When C6Cl2N2S4 (P21/c) is calculated with DD-r2SCANH, the computed lowest direct band-gap energy E_dir is 1.871 eV.
When PtSe2O8 (C2/m) is calculated with TM, the computed lowest direct band-gap energy E_dir is 2.369 eV.
When Bi2Sb2S3Te3 (P2/m, monoclinic) is calculated with HSE06+D3(BJ), the computed lowest direct band-gap energy E_dir is 0.393 eV.
When C16H15 (P-1, triclinic) is calculated with HSE06+D3(BJ) (remark: doubtful: the cell isn't fully relaxed), the computed lowest direct band-gap energy E_dir is 1.581 eV and the direction-averaged hole mass mh (harmonic mean) is 2.121 m₀.
We ran HSE on Pb2Mg2SSe3 (P3m1) and found that its computed lowest direct band-gap energy E_dir is 2.270 eV and its direction-averaged hole mass mh (harmonic mean) is 0.579 m₀.
When SnZnO3 (R32, rhombohedral) (cell parameters taken from ZnPbO3) is calculated with HSE, the computed lowest direct band-gap energy E_dir is 2.783 eV. Experiment gives unstrained SnZnO3 (R-3) an optical gap of 3.7 eV (at an unstated temperature, by optical absorption).
We ran MGGAC on C2H4N4 (Cc, monoclinic) and found that its computed lowest direct band-gap energy E_dir is 5.686 eV.
When ZnMgS2 (P-4m2, tetragonal) ((001) plane strained biaxially by -0.75%) is calculated with DFT-LDA, the computed lowest direct band-gap energy E_dir is 2.594 eV.
We ran CAM-B3LYP on CdHg2ZnTe4 (I-4) (+1.6% biaxial strain in the (001) plane, other dimensions held) and found that its computed lowest direct band-gap energy E_dir is 2.784 eV.
We ran HSE06+D3 on CGa4Cl6O (R3m, rhombohedral) (under 1 GPa) and found that its computed lowest direct band-gap energy E_dir is 3.689 eV.
When BaMgAg2V2O8 (P-3) (+1.6% uniaxial strain along [0001], other dimensions held) is calculated with HSE, the computed lowest direct band-gap energy E_dir is 4.655 eV.
When SbAlCl6 (C2/m) is calculated with r2SCAN50, the computed lowest direct band-gap energy E_dir is 7.144 eV.
When GeTeS4 (P2/m) is calculated with HSE06+D3(BJ), the computed lowest direct band-gap energy E_dir is 0.826 eV.
We ran HSE on SnAg4SiS2Te4 (Cm, monoclinic) (+3.6% axial strain in the [010] direction) and found that its computed lowest direct band-gap energy E_dir is 1.121 eV, its E(ε) − E(0) is 3.567 meV per atom and its tension-positive uniaxial stress is 0.961 GPa.
We ran HSE on TaNa3Se4 (I-42m, tetragonal) (cell parameters taken from Na3TaS4) and found that its computed lowest direct band-gap energy E_dir is 3.528 eV and its direction-averaged hole mass mh (harmonic mean) is 1.447 m₀.
When SnPbSb2O8 (C2/m, monoclinic) is calculated with HSE, the computed lowest direct band-gap energy E_dir is 3.052 eV.
We ran HSE on Zn3Hg3S4Se2 (P3m1, trigonal) (-1.5% axial strain in the [11-20] direction) and found that its computed lowest direct band-gap energy E_dir is 0.681 eV, its E(ε) − E(0) is 1.058 meV per atom and its tension-positive uniaxial stress is -0.905 GPa.
We ran HSE06+D3 on HgGaCl4 (P-1) (+2.4% uniaxial strain along [100], other dimensions held) and found that its computed lowest direct band-gap energy E_dir is 4.118 eV, its E(ε) − E(0) is 0.899 meV per atom and its tension-positive uniaxial stress is 0.332 GPa.
When Bi2SO5 (P1) (at 7.5 GPa) is calculated with LC-ωPBE, the computed lowest direct band-gap energy E_dir is 9.176 eV.
When CdAgCuGeSe2Te2 (P1, triclinic) (+2% strain along [010], no Poisson relaxation) is calculated with r2SCAN0, the computed lowest direct band-gap energy E_dir is 1.375 eV.
When AlAgSe2 (I4/mcm, tetragonal) is calculated with HSE (remark: doubtful), the computed lowest direct band-gap energy E_dir is 1.545 eV. When AlAgSe2 (I-42d) is measured, the band gap is 2.55 eV.
We ran N12 on Cd3Se2Te (P31m) and found that its computed lowest direct band-gap energy E_dir is 0.440 eV.
When CoAsO4 (Pnc2, orthorhombic) is calculated with PBE0, the computed lowest direct band-gap energy E_dir is 4.199 eV.
When C8H6Br4 (P-1, triclinic) (under 6 GPa) is calculated with r2SCAN+rVV10+SOC, the computed lowest direct band-gap energy E_dir is 3.178 eV.
When Y3Sc2Ga2N7 (I4/mmm) is calculated with GGA-PBEsol (remark: doubtful: the gap is so narrow that the bands may be crossed or inverted), the computed lowest direct band-gap energy E_dir is 0.087 eV.
When La2CF2 (R-3m) is calculated with GW (G0W0 from r2SCAN), the computed lowest direct band-gap energy E_dir is 1.466 eV.
We ran PBE0 on TaLaN2O (Fmmm, orthorhombic) ((001) plane strained biaxially by +0.75%) and found that its computed lowest direct band-gap energy E_dir is 2.275 eV. As measured, unstrained TaLaN2O (alloy, Imma) has a band gap of 2.0 eV (optical measurement).
We ran DD-r2SCANH on InCaNaF6 (P3, trigonal) and found that its computed lowest direct band-gap energy E_dir is 9.776 eV.
When K2CaSe2 (P-3m1, trigonal) is calculated with HSE, the computed lowest direct band-gap energy E_dir is 3.037 eV and the direction-averaged hole mass mh (harmonic mean) is 2.296 m₀.
We ran HSE on Be4NaP3 (R-3m, rhombohedral) (cell parameters taken from NaBe4As3) and found that its computed lowest direct band-gap energy E_dir is 2.652 eV.
We ran HSE on ZnMgSe2 (Pmc21) and found that its computed lowest direct band-gap energy E_dir is 2.949 eV and its direction-averaged hole mass mh (harmonic mean) is 0.441 m₀.
We ran r²SCAN on Cd6SiO8 (Fm-3m) (at 2 GPa) and found that its computed lowest direct band-gap energy E_dir is 0.476 eV.